DFT results

Q: What does DFT-HSE06 give for Ag2CdSiTe4 (Pc)?
A: The calculated minimum direct band gap is 1.56 eV, the calculated fundamental gap including spin–orbit effects is 1.30 eV, the mass density is 5.66 g/cc and the ΔE vs. competing phases is -17 meV atom⁻¹.

Q: What does DFT-r2SCAN give for GeSi2As3 (C2/m)?
A: The calculated minimum direct band gap is 1.50 eV and the calculated fundamental gap including spin–orbit effects is 1.15 eV.

In experiments on BaBi2O6 (P-31m), the optical gap is 1.93 eV (diffuse reflectance) and the optical gap is 2.6 eV (diffuse reflectance).
Task: estimate the DFT-HSE06 result for BaBi2O6 (P-31m).
Answer: calculated minimum direct band gap 2.99 eV, calculated fundamental gap including spin–orbit effects 2.98 eV, mass density 6.94 g/cc and ΔE vs. competing phases -11 meV atom⁻¹

Q: What does r2SCAN+rVV10 give for Sn2SeS (Pmc21)?
A: The calculated minimum direct band gap is 1.18 eV.

Task: estimate the DFT-HSE06 result for Ir4Si5 (P-4c2).
Answer: calculated minimum direct band gap 0.71 eV and calculated fundamental gap including spin–orbit effects 0.66 eV

Task: estimate the DFT-HSE06 result for ZnIn2GeN4 (Pc).
Answer: calculated minimum direct band gap 1.63 eV

When RbAgSe4 (P212121) is measured, the band gap is 1.58 eV (optical diffuse reflectance).
Task: estimate the DFT-HSE06 result for RbAgSe4 (P212121).
Answer: calculated minimum direct band gap 1.95 eV and calculated fundamental gap including spin–orbit effects 1.92 eV

Q: What does DFT-HSE06 give for AgMgGaTe3 (C222_1)?
A: The calculated minimum direct band gap is 1.77 eV and the calculated fundamental gap including spin–orbit effects is 1.54 eV.

Q: What does DFT-HSE06 give for Sm2MnRhO6 (P2_1/c) (remark: 4f levels left out)?
A: The calculated minimum direct band gap is 2.13 eV.

Task: estimate the DFT-HSE06 result for AgMg2AlTe4 (I-42m).
Answer: calculated minimum direct band gap 2.63 eV and calculated fundamental gap including spin–orbit effects 2.41 eV

In experiments on InGaP2 (alloy, F-43m), the band gap is 1.9 eV (295 K).
Q: What does DFT-HSE06 give for CuAu-ordered InGaP2 (P-4m2)?
A: The calculated minimum direct band gap is 1.82 eV.

Q: What does DFT-r2SCAN give for AgAlSi3O8 (P-1)?
A: The calculated minimum direct band gap is 3.56 eV.

Task: estimate the DFT-HSE06 result for Mg3SeS2 (Cc).
Answer: calculated minimum direct band gap 4.08 eV and calculated fundamental gap including spin–orbit effects 4.02 eV

Q: What does DFT-HSE06 give for CdBeS2 (I-42d)?
A: The calculated minimum direct band gap is 3.53 eV.

Q: What does r2SCAN+U give for LiTi4VO8 (C2/m)?
A: The calculated minimum direct band gap is 0.91 eV.

Task: estimate the DFT-HSE06 result for Rb4CaCl6 (R-3c).
Answer: calculated minimum direct band gap 6.45 eV

Task: estimate the DFT-HSE06 result for HgBeTe2 (I-42d).
Answer: calculated minimum direct band gap 1.91 eV and calculated fundamental gap including spin–orbit effects 1.59 eV

Q: What does DFT-HSE06 give for Mg2MoO5 (C2/m)?
A: The calculated minimum direct band gap is 4.35 eV.

When CdSO4 (rhombic, Pmn21) is measured, the density is 4.69 g/cm³.
Task: estimate the DFT-HSE06 result for anhydrous cadmium sulfate (CdSO4) (Cmcm).
Answer: calculated minimum direct band gap 5.33 eV, calculated fundamental gap including spin–orbit effects 4.99 eV, mass density 4.29 g/cc and ΔE vs. competing phases -79 meV atom⁻¹

Q: What does DFT-HSE06 give for HgRh2S4 (Fd-3m)?
A: The calculated minimum direct band gap is 1.82 eV and the calculated fundamental gap including spin–orbit effects is 1.70 eV.

Task: estimate the DFT-HSE06 result for barium pentatitanate (BaTi5O11) (P2_1/c).
Answer: calculated minimum direct band gap 4.29 eV

Task: estimate the DFT-HSE06 result for zirconium orthogermanate (ZrGeO4) (I4_1/amd).
Answer: calculated minimum direct band gap 6.31 eV

Q: What does DFT-HSE06 give for LaYO2(O2) (Cm)?
A: The calculated minimum direct band gap is 5.59 eV.

Task: estimate the DFT-HSE06 result for lithium orthogermanate (Li4GeO4) (Cmcm).
Answer: calculated minimum direct band gap 6.22 eV, calculated fundamental gap including spin–orbit effects 6.21 eV, mass density 3.19 g/cc and ΔE vs. competing phases -30 meV atom⁻¹

Q: What does DFT-HSE06 give for Ba3In2O5Cl2 (I4/mmm)?
A: The calculated minimum direct band gap is 3.96 eV.

Q: What does DFT-HSE06 give for Mg2CdS3 (Fdd2)?
A: The calculated minimum direct band gap is 3.57 eV.

Q: What does DFT-HSE06 give for In3GaO6 (R-3)?
A: The calculated minimum direct band gap is 3.07 eV and the calculated fundamental gap including spin–orbit effects is 2.99 eV.

Q: What does DFT-HSE06 give for cubic perovskite strontium metasilicate?
A: The calculated minimum direct band gap is 5.41 eV.

Q: What does DFT (LDA) give for lithium zirconium nitride (Li2ZrN2) (P-3m1)?
A: The calculated minimum direct band gap is 2.34 eV and the calculated fundamental gap including spin–orbit effects is 1.67 eV.

Q: What does DFT-HSE06 give for strontium dioxide (SrO2) (Immm)?
A: The calculated minimum direct band gap is 4.33 eV.

In experiments on ThNF (R-3m), the band gap is 3.0 eV (approximate experimental value).
Task: estimate the DFT-HSE06 result for thorium nitride fluoride (ThNF) (R-3m).
Answer: calculated minimum direct band gap 3.29 eV

Q: What does HSE06+D3 give for HoBr2F (P6_3/mmc) (remark: 4f levels left out)?
A: The calculated minimum direct band gap is 4.95 eV and the calculated fundamental gap including spin–orbit effects is 4.79 eV.